Simulation summary

PBEsol predicts that Zn2TlNaF6 in Pmm2 (at 7.5 GPa) has a volume of 12.4 Å³ per atom.
PBE gives BiAgCs2Cl6 double perovskite in Fm-3m (-2.4% biaxial strain in the (111) plane) a volume of 32.1 Å³ per atom. Experimentally, unstrained BiAgCs2Cl6 (Fm-3m) has a volume of 31.43 Å³/atom (293 K, diffraction).
GFN1-xTB (tight binding) predicts that GaAl5As6 in P3m1 has a volume of 22.0 Å³ per atom.
LDA predicts that Ge7C in Amm2 has a volume of 20.9 Å³ per atom.
r2SCAN gives AlSb in P63/mmc a volume of 23.4 Å³ per atom. In the lab, AlSb (F-43m) shows a volume of 28.86 Å³/atom (diffraction).
PBE+D3(BJ) predicts that AlB7N8 in Pmm2 has a volume of 9.7 Å³ per atom.
PBE gives OsSi in P63/mmc (started as NiAs type) a volume of 14.8 Å³ per atom. In the lab, OsSi (P213) shows a volume of 13.22 Å³/atom (diffraction).
LDA gives Sn2NiCu2Ag3 in R3m (at 4 GPa) a volume of 15.1 Å³ per atom.
SevenNet-0 (machine-learned potential) gives MgSiO3 in C2/m (+2.25% uniaxial strain along [010]) a volume of 10.5 Å³ per atom. Experiment gives unstrained MgSiO3 (Pbca) a volume of 10.41 Å³/atom (diffraction).
PBEsol predicts that CaTe in P63/mmc has a volume of 38.5 Å³ per atom. In the lab, CaTe (Fm-3m) shows a volume of 31.93 Å³/atom (diffraction).
PET-MAD-S 1.6 (machine-learned potential) gives Ga2NSb in R3m a volume of 19.2 Å³ per atom.
PBE predicts that NbHfN2 in R-3m has a volume of 11.2 Å³ per atom.
r2SCAN gives CsNbWO6 in Imma (+1.5% biaxial strain in the (100) plane) a volume of 16.0 Å³ per atom.
PBEsol gives Nb5HfCN5 in P3m1 a volume of 10.7 Å³ per atom.
PBEsol gives MnCo in Pm-3m (-1.5% biaxial strain in the (111) plane) a volume of 10.9 Å³ per atom.
PBEsol predicts that Au3Cu3Sn2 in Amm2 has a volume of 16.5 Å³ per atom.
r2SCAN gives corundum-type Rh2O3 a volume of 10.6 Å³ per atom.
PBEsol predicts that NbFeBa2O6 in P4/mmm (P4/mmm order with 33% unlike pairs) has a volume of 13.1 Å³ per atom.
PBE predicts that ferroelectric orthorhombic HfO2 has a volume of 11.2 Å³ per atom. In experiments on HfO2 (P21/c), the volume is 11.53 Å³/atom (diffraction).
GFN1-xTB (tight binding) predicts that Si2GeSn in P-4m2 (-2% uniaxial strain along [001]) has a volume of 24.8 Å³ per atom.
MACE-MPA-0+D3(BJ) (machine-learned potential) predicts that MnNaO2 in P-1 (-1% biaxial strain in the (001) plane) has a volume of 11.0 Å³ per atom. Experiment gives unstrained MnNaO2 (C2/m) a volume of 10.70 Å³/atom (diffraction).
PBEsol predicts that ZnO in P42/mnm has a volume of 12.3 Å³ per atom. Experiment gives ZnO (P63mc) a volume of 11.90 Å³/atom (293 K, diffraction).
CHGNet 0.3.0 (machine-learned potential) predicts that HfZr3S8 in P1 (-1.6% uniaxial strain along [100]) has a volume of 20.5 Å³ per atom.
PBE+D4 predicts that cubic CaF2 has a volume of 14.0 Å³ per atom. Experiment gives CaF2 (Fm-3m) a volume of 13.58 Å³/atom (diffraction).